Simulation summary

Q: What does r2SCAN+D3(BJ) give for trigonal InGaSSe (P3m1) (under biaxial strain of -1.5% in the (0001) plane)?
A: The energy relative to the unstrained cell is 3.853 meV/atom and the mean in-plane stress, positive in tension is -1.641 GPa.

Q: What does MVS give for rhombohedral magnesium aluminum niobium oxide (Mg2AlNbO6) (R3)?
A: The calculated smallest direct gap is 4.485 eV.

Q: What does DFT-HSE06 give for hexagonal Al5C3N (P6_3mc) (uniaxial strain ε = -1% along [11-20])?
A: The calculated smallest direct gap is 2.510 eV.

Q: What does DFT-PBEsol give for LuYPd4Al2 (P-6m2)?
A: The density of states within about 0.2 eV of the Fermi level is 0.573 states/eV per atom, the shear modulus (Hill average) is 42.10 GPa, the Young's modulus (Hill average) is 113.2 GPa, the elastic constant C11 is 187.0 GPa, the elastic constant C12 is 106.0 GPa and the elastic constant C13 is 84.28 GPa.

Q: What does DFT-PBEsol give for orthorhombic calcium tin lead sulfide (CaSn2Pb2S5) (Imm2) (remark: doubtful: the cell and its end members may not have kept one structure)?
A: The energy of mixing from CaPb4S5 and CaSn4S5 in the Immm structure is 2.649 meV/atom.

Task: estimate the MEAM (force field) result for rock-salt titanium mononitride (under biaxial strain of +1.5% in the (001) plane).
Answer: volume 9.8 Å³ per atom
As measured, unstrained TiN (Fm-3m) has a volume of 9.49 Å³/atom (diffraction).

Q: What does vdW-DF3-opt1 give for TaVSi2As2 (P4mm)?
A: The density of states within about 0.2 eV of the Fermi level is 0.268 states/eV per atom.

Task: estimate the DFT-r2SCAN result for orthorhombic Sc-Ag-Zn-Sn compound ScAgZnSn (Pmmm).
Answer: lowest optical phonon at the zone centre (negative if imaginary) 74.15 cm⁻¹